tetragonal CoNiAg2Cu4 (P4/nmm, no. 129), (2,2) superlattice; DFT-PBEsol; ΔEf 0.2 eV atom⁻¹
GaTe, sheet, two layers, turned 180°, Te over a hollow; DFT (LDA); electron affinity χ 4.3 eV
tetragonal Li2Mg2BiAs (P4mm, no. 99), (1,1) superlattice; DFT (LDA); DOS near EF (about ±0.4 eV) 0.170 states/eV per atom
PbSiGe2 (P3m1); DFT-PBEsol; DOS near EF (about ±0.4 eV) 0.164 states/eV per atom
Ge2Sb2S5, 2D form, two monolayers in the same orientation, sulfur above antimony; r2SCAN+rVV10; adhesion energy between the two layers 0.285 J/m2
MoSeTe, 2D form, 2L, θ = 180°, Se atop Te; SevenNet-l3i5+D3(BJ) (machine-learned potential); adhesion energy between the two layers 0.452 J/m2
orthorhombic SrPdPt (Imma, no. 74), (1,1) superlattice; PET-OMat-S (machine-learned potential); Voigt–Reuss–Hill shear modulus 38.93 GPa; E_VRH 102.8 GPa; largest normal-mode wavenumber at the simulation cell's Brillouin-zone center 194.1 1/cm; ν (Hill average) 0.320; longitudinal wave velocity of the polycrystalline aggregate 3.748 km/s; transverse acoustic velocity vT in polycrystalline form 1.929 km/s
trigonal YAl2SiGe (P3m1, no. 156), (1,1) superlattice; DFT-PBE; computed band gap Eg 0.0 eV
Si6GeCSn4 (Pm), 1 + 1 superlattice; MACE-MPA-0 (machine-learned potential) (remark: doubtful: it relaxed to a cell whose proportions differ from the given one's by over 8%); cell volume per atom 22 Å3/atom
ZrVSiGe (Pmm2); MACE-MPA-0 (machine-learned potential) (remark: doubtful: it relaxed to a cell whose proportions differ from the given one's by over 8%); cell volume per atom 17 Å3/atom
MnCrNi2As2 (Pmm2), 1 + 1 superlattice; DFT-PBEsol; DOS near EF (about ±0.4 eV) 0.712 states/eV per atom; spin polarization around the Fermi energy -12.68 %; largest local magnetic moment (spin contribution) 2.475 μB
cubic MgCd3Se4 (P-43m, no. 215); DFT-PBE; effective mass of electrons 0.10 m0
trigonal AlGaN2 (P3m1, no. 156), (1,1) superlattice; DFT-PBEsol; cell volume per atom 11 Å3/atom
tetragonal KLaHfSnO6 (P4mm, no. 99), (1,1) superlattice; MACE-MPA-0+D3(BJ) (machine-learned potential); incompressibility 166 GPa
orthorhombic MnFeW2Si4 (Pmm2, no. 25), (1,1) superlattice; DFT-PBEsol; ΔEf -0.1 eV atom⁻¹
MnFeCo4Ni2 (P3m1), 2 + 2 superlattice; MEAM (force field); cell volume per atom 11 Å3/atom
orthorhombic YNiIr (Imma, no. 74), (1,1) superlattice; rSCAN; DOS near EF (about ±0.4 eV) 0.767 states/eV per atom
Al2VSbO8 (P3m1), 1 + 1 superlattice; DFT-PBE; mass per unit volume 2.155 g cm⁻³; average nearest-neighbour interatomic distance 1.737 Å; cell length a 5.786 Å; cell length c 9.424 Å; mean interatomic distance between vanadium and its 4 nearest neighbouring atoms 1.722 Å; mean interatomic distance between antimony and its 4 nearest neighbouring atoms 1.853 Å
SbGaSe2S, sheet; HSEsol; computed band gap Eg 1.1 eV
zinc-blende AlSb; DFT-PBEsol; incompressibility 50 GPa; vs observed: bulk modulus 59.2 GPa
trigonal Pt4S3Se4Te (P3m1, no. 156); PBE+D3(BJ); DOS near EF (about ±0.4 eV) 0.557 states/eV per atom
trigonal W2CrMoN4 (P-3m1, no. 164), (1,1) superlattice; MACE-MPA-0 (machine-learned potential); cell volume per atom 10 Å3/atom
trigonal InGaN2 (P3m1, no. 156); DFT (LDA); computed band gap Eg 0.4 eV; vs observed: In0.5Ga0.5N (alloy, wurtzite, P63mc): band gap 1.75 eV (film, 295 K, optical absorption)
monoclinic ScVSiGe (P2_1, no. 4), (2,2) superlattice; DFT-PBE; mean interatomic distance between germanium and its 9 nearest neighbouring atoms 2.680 Å; mean interatomic distance between silicon and its 9 nearest neighbouring atoms 2.630 Å
WSTe, 2D form, two monolayers in the same orientation, sulfur above tellurium; DFT-PBE (remark: doubtful: the gap is so narrow that the bands may be crossed or inverted); computed direct band gap 0.463 eV
monoclinic Hf2Zr2CN3 (Cm, no. 8), (4,4) superlattice; DFT (r2SCAN); ΔEf -1.8 eV atom⁻¹
GeSe2, 2D form, parallel-stacked bilayer with Se directly above non-interfacial Se; DFT (LDA); E_vac − EF 5.8 eV
orthorhombic FeCoPtNi (Pmmm, no. 47); DFT-PBEsol; net magnetic moment μ 1.4 μ_B/atom; vs observed: Fe0.25Co0.25Ni0.25Pt0.25 (alloy, Fm-3m): saturation moment per atom 1.456 μB (50 K, isothermal magnetization curve)
InS, sheet, two layers, parallel, S over In; PBE+D3(BJ); cell length a 3.880 Å; average nearest-neighbour interatomic distance 2.537 Å; thickness between the outermost atoms 13.24 Å; distance between the centres of the two layers 8.053 Å
triclinic Co2Ni2SiGe3 (P1, no. 1), (2,2) superlattice; DFT (r2SCAN); cell volume per atom 13 Å3/atom
BaPtAs (P63/mmc); DFT-PBE; computed band gap Eg 0.0 eV
TiSi2C3 (P63mc); TPSS; directionally averaged hole effective mass (harmonic mean) 0.800 m0